Computed values

formula & symmetry & system & method & volume [Å^3/atom] & expt. \\
\hline
Cu4Si & I4/m & -0.5% uniaxial strain along [110] & PET-OMat-S (machine-learned potential) & 11.9 & - \\
L12 Ni3Ge & Pm-3m & - & PBEsol & 10.9 & - \\
EuMg5 & C2/m & - & HSE12s & 26.9 & EuMg5 (P63/mmc): volume = 28.07 Å³/atom (diffraction) \\
Li2HgGeS3Se & Cc & - & SevenNet-0 (machine-learned potential) & 23.2 & - \\